Calculated properties

Crystal  Symmetry  Case  experiment  Method  Remark  Result
monoclinic Zn5Mg2STe6  No. 8  in the unit cell of Mg2Cd5STe6  -  DFT-HSE06  -  calculated Eg^dir 1.669 eV
orthorhombic MgCa2Te3  No. 71  -  -  DFT-HSE06  -  calculated Eg^dir 2.744 eV; directional harmonic mean hole mass ⟨1/mh*⟩⁻¹ 0.344 m_e
36H-SiC  No. 156  ε_biax = -1.5% in the (0001) plane  unstrained SiC (cubic, F-43m): smallest direct gap = 6.0 eV (300 K)  DD-PBE0  -  calculated Eg^dir 3.886 eV
Cu2GeSSe2  Cmc21  -  -  DFT-PBEsol  doubtful: the gap is so narrow that the bands may be crossed or inverted  calculated Eg^dir 0.110 eV
Cs2NaNF6  Fm-3m  at 3 GPa  -  DD-PBE0  -  calculated Eg^dir 5.986 eV
C8H6Se2  P21/c  -  -  TPSSh  -  calculated Eg^dir 3.104 eV
orthorhombic Ba4AsCl5  No. 71  -  -  DD-r2SCANH  -  calculated Eg^dir 3.118 eV
trigonal Al3InAsSb3  No. 156  in the unit cell of GaAl3AsSb3  -  DFT-HSE06  -  calculated Eg^dir 1.103 eV
Na3BrI2  Imm2  -  -  MS-PBEl  -  calculated Eg^dir 4.469 eV
tetragonal ZnHg2Cd2Se5  No. 119  [001] axis strained by +2%, remaining dimensions unchanged  -  DFT-HSE06  -  calculated Eg^dir 0.713 eV; E_strained − E_unstrained 2.062 meV atom⁻¹; uniaxial normal stress (compression negative) 1.331 GPa
rhombohedral SnS2  No. 166  -1.2% [1-100] uniaxial strain  unstrained SnS2 (CdI2 type (C6), P-3m1): smallest direct gap = 2.88 eV (direct transition, optical absorption)  HSE06+D3  -  calculated Eg^dir 2.359 eV; E_strained − E_unstrained 1.306 meV atom⁻¹; uniaxial normal stress (compression negative) -1.462 GPa
tetragonal Bi2Ca2Sr2Se  No. 139  under an applied pressure of 4 GPa  -  ωB97X  -  calculated Eg^dir 4.728 eV; median photon energy hν for optical transitions 7.287 eV
tetragonal Sr2Ba2Se3Te  No. 139  under an applied pressure of 8 GPa  -  B1WC  -  calculated Eg^dir 2.217 eV
AlGeP  P3m1  -  -  rSCAN  -  calculated Eg^dir 1.409 eV
rhombohedral SnBaO3  No. 166  -  SnBaO3 (cubic perovskite, Pm-3m): smallest direct gap = 3.57 eV (single crystal, 300 K, STEM-EELS)  DFT-PBEsol  -  calculated Eg^dir 2.487 eV
Na2BePbP2  P3m1  -  -  AK13  -  calculated Eg^dir 2.327 eV